optB88-vdW gives ordered HgS0.25Se0.25Te0.5 (I-42m, No. 121) (+2.4% uniaxial strain along [110]) a volume per atom of 32.6 Å³/atom.
DFT-PBEsol predicts that Au2CdSnSe4 (I-42m, No. 121) has a volume per atom of 27.0 Å³/atom.
DFT-r2SCAN gives Mo2Ag2Cu (I4mm, No. 107) a volume per atom of 15.2 Å³/atom.
DFT-r2SCAN predicts that Sr2HgO2Cl2 (C2/m, No. 12) (-0.5% biaxial strain in the (001) plane) has a volume per atom of 22.0 Å³/atom.
TM predicts that ordered Mg0.5Cd0.25Zn0.25S (P-4m2, No. 115) has a volume per atom of 22.3 Å³/atom.
PET-OMat-S (machine-learned potential) predicts that LuRuIrGa2 (I-4m2) has a volume per atom of 17.9 Å³/atom.
DFT-PBEsol predicts that ordered Cd0.25Hg0.5Zn0.25Te0.25S0.75 (Amm2, No. 38) has a volume per atom of 25.7 Å³/atom.
DFT-r2SCAN gives Ba2CaZn3O3S3 (R3, No. 146) (-1.5% biaxial strain in the (0001) plane) a volume per atom of 19.5 Å³/atom.
DFT-r2SCAN gives MgMnPt2 (Pmmm, No. 47) (at 1.5 GPa) a volume per atom of 15.0 Å³/atom.
In the lab, unstrained BiVO4 (I41/amd) shows a volume of 14.63 Å³/atom (diffraction). MACE-MPA-0 (machine-learned potential) gives zircon-type BVO (-0.8% uniaxial strain along [100]) a volume per atom of 14.7 Å³/atom.
DFT-HSE06 predicts that GaB3As3P (P3m1, No. 156) has a volume per atom of 15.1 Å³/atom.
PET-OMat-S+D3(BJ) (machine-learned potential) predicts that LuBrI2 (P2_1/m, No. 11) has a volume per atom of 35.7 Å³/atom.
DFT-HSE06 predicts that CaLaAuGa (F-43m, No. 216) has a volume per atom of 25.9 Å³/atom.
HSE12 gives CdPb2Sn2Te5 (Imm2, No. 44) a volume per atom of 32.2 Å³/atom.
WC gives PbSn3Se2S2 (Cmmm, No. 65) a volume per atom of 26.1 Å³/atom.
DFT-PBEsol predicts that ordered Mg0.5Cd0.5GeP2 (I-4, No. 82) has a volume per atom of 22.0 Å³/atom.
PET-OMat-S (machine-learned potential) predicts that GdYIr3Ga (R3m, No. 160) (at 8 GPa) has a volume per atom of 17.4 Å³/atom.
DFT (LDA) gives Ba2AuAs (Fm-3m, No. 225) a volume per atom of 29.3 Å³/atom.
DFT-PBEsol gives B4PAsSb2 (R3m, No. 160) a volume per atom of 15.1 Å³/atom.
HISS gives Sc2Zr2CoNiZn2 (I4mm, No. 107) a volume per atom of 17.1 Å³/atom.
MS-B86bl gives LiIn5 (P4/mmm) a volume per atom of 24.2 Å³/atom.
DFT-HSE06 predicts that ordered Cd0.5Hg0.5S (R3m, No. 160) (at 1.5 GPa) has a volume per atom of 25.1 Å³/atom.
Experimentally, unstrained KN3 (I4/mcm) has a volume of 16.62 Å³/atom (diffraction). DFT-PBEsol predicts that tetragonal potassium azide (-2% uniaxial strain along [100]) has a volume per atom of 16.1 Å³/atom.
MS1 predicts that CaIn3 (Pm-3m, No. 221) has a volume per atom of 25.9 Å³/atom.
DFT-PBEsol predicts that Mg2V4CN (P-3m1, No. 164) has a volume per atom of 12.8 Å³/atom.
DFT-HSE06 predicts that Au3VTe4 (P-43m) has a volume per atom of 31.3 Å³/atom.
SG4 gives ordered Ba0.25Ca0.75Se (P4/mmm, No. 123) (at 2 GPa) a volume per atom of 27.1 Å³/atom.
DFT-r2SCAN predicts that ordered In0.25Ga0.75P0.75Sb0.25 (R3m, No. 160) has a volume per atom of 23.7 Å³/atom.
LAK predicts that Mg5In (R32, No. 155) has a volume per atom of 22.6 Å³/atom.
DFT-r2SCAN gives Ta2HfSiC4 (P3m1, No. 156) a volume per atom of 13.6 Å³/atom.
In experiments on unstrained LiO (P63/mmc), the volume is 8.37 Å³/atom (diffraction). DFT (LDA) predicts that Föppl-structure lithium peroxide (+0.8% biaxial strain in the (0001) plane) has a volume per atom of 7.8 Å³/atom.
Experimentally, ZnSe (F-43m) at ambient pressure has a volume of 22.76 Å³/atom (diffraction). DFT-r2SCAN gives zinc-blende ZnSe (F-43m) (at 1 GPa) a volume per atom of 22.4 Å³/atom.